Q: What does PBE give for Ba2InNbO6 (space group P4/mmm)?
A: The density is 6.441 g/cm³, the mean distance to the nearest neighbour is 2.204 Å, the lattice constant a is 4.179 Å, the lattice constant c is 8.537 Å and the mean distance from the Nb site to its 2 nearest neighbours is 1.939 Å.

Q: What does PET-OMat-S (machine-learned potential) give for Si5Sn (space group P3m1)?
A: The bulk modulus is 73 GPa.

Q: What does r2SCAN+SOC give for BiInS2 (space group P-6m2) (at 1.5 GPa) (remark: doubtful)?
A: The density of states within about 0.2 eV of the Fermi level is 0.191 states/eV per atom.

Task: estimate the PBE+D3(BJ) result for PtTe4Ti (space group P2/m).
Answer: density 8.192 g/cm³, mean distance to the nearest neighbour 2.723 Å, lattice constant a 5.813 Å, lattice constant b 3.914 Å, lattice constant c 6.711 Å and β of the conventional cell 90.47 °

Q: What does r2SCAN give for Sr2HfTiO6 (space group I4/m) (remark: doubtful)?
A: The hole mass (harmonic mean over directions) is 1.884 m_e.

Q: What does AM05+U give for DyFe2Si2 (space group I4/mmm) (remark: doubtful: the cells may be in different spin or electronic states, so their differences needn't come from the stated change)?
A: The net moment is 1.06 μB/atom.

Q: What does PBE+D3(BJ) give for PtSSe (space group P-1) (P-1 order with 54% unlike pairs)?
A: The energy of formation is -0.41 eV/atom.

Q: What does WC give for CNTiW (space group R3m) (at 3 GPa)?
A: The density of states within about 0.2 eV of the Fermi level is 0.334 states/eV per atom and the mean Fermi velocity is 6.292 10⁵ m/s.

Task: estimate the MEAM (force field) result for Pd4Y3 (space group R-3) (at 1 GPa).
Answer: volume 20.1 Å³/atom

Q: What does PBEsol give for N2ScY (space group P2/m)?
A: The lowest optical phonon at the zone centre (negative if imaginary) is 122.5 cm⁻¹.

Q: What does rev-vdW-DF2 give for β-SeSn (-0.8% biaxial strain in the (010) plane) (remark: doubtful)?
A: The computed band gap is 0.20 eV.
In the lab, unstrained SeSn (orthorhombic distorted rocksalt) shows a band gap of 0.9 eV.

Task: estimate the r2SCAN result for CCdPr3 (space group Pm-3m).
Answer: density of states within about 0.2 eV of the Fermi level 3.120 states/eV per atom, spin polarisation near the Fermi level 75.69 % and largest spin moment on one atom 2.143 μB

Task: estimate the PBE result for ordered Cd0.5Zn0.5O (space group R3m) (-1% biaxial strain in the (0001) plane).
Answer: volume 14.4 Å³/atom

Q: What does PBE give for In2N5Sc2Y (space group R3m) (+3% biaxial strain in the (0001) plane)?
A: The strain normal to the (0001) plane is -1.551 %.

Task: estimate the PBE result for NbO5Ta (space group Pm) (-1.5% uniaxial strain along [100]).
Answer: volume 14.0 Å³/atom

Task: estimate the GW (G0W0@PBE) result for GaInO3 (space group P63/mmc).
Answer: computed smallest direct gap 2.688 eV
In the lab, GaInO3 (β-Ga2O3 type, C2/m) shows a band gap of 3.3 eV (approximate).

Q: What does PBE give for Cd2PbSSe2 (space group P-3m1) (+3.6% biaxial strain in the (0001) plane, other dimensions held) (remark: without LO-TO splitting)?
A: The top optical phonon is 177 cm-1.

Q: What does r2SCAN give for AlB2-type CaSi2?
A: The volume is 20.5 Å³/atom.
Experimentally, CaSi2 (P-3m1) has a volume of 22.25 Å³/atom (diffraction).

Task: estimate the PBEsol result for Al4NiPt3 (space group R3).
Answer: volume 13.9 Å³/atom

Q: What does r2SCAN give for BiVO4 (space group Pbcn)?
A: The computed smallest direct gap is 2.860 eV.

Q: What does revPBE give for Heusler Co2GaMn?
A: The density of states within about 0.2 eV of the Fermi level is 0.535 states/eV per atom, the mean Fermi velocity is 1.970 10⁵ m/s, the spin polarisation near the Fermi level is 74.48 % and the largest spin moment on one atom is 2.633 μB.
In the lab, it shows an ordered moment of 3 μB (L21, for Mn).

Q: What does PBEsol give for CoAg2Cu (space group Pmm2) (+3% biaxial strain in the (001) plane, other dimensions held) (remark: doubtful)?
A: The mean Fermi velocity is 2.549 10⁵ m/s and the energy relative to the unstrained cell is 23.18 meV/atom.

Q: What does PBEsol give for Fe2InO6Y (space group R32)?
A: The computed band gap is 0.00 eV.

Task: estimate the r2SCAN+rVV10 result for Al2HfO6Pb (space group P4/mmm).
Answer: mean electron mass 0.55 m_e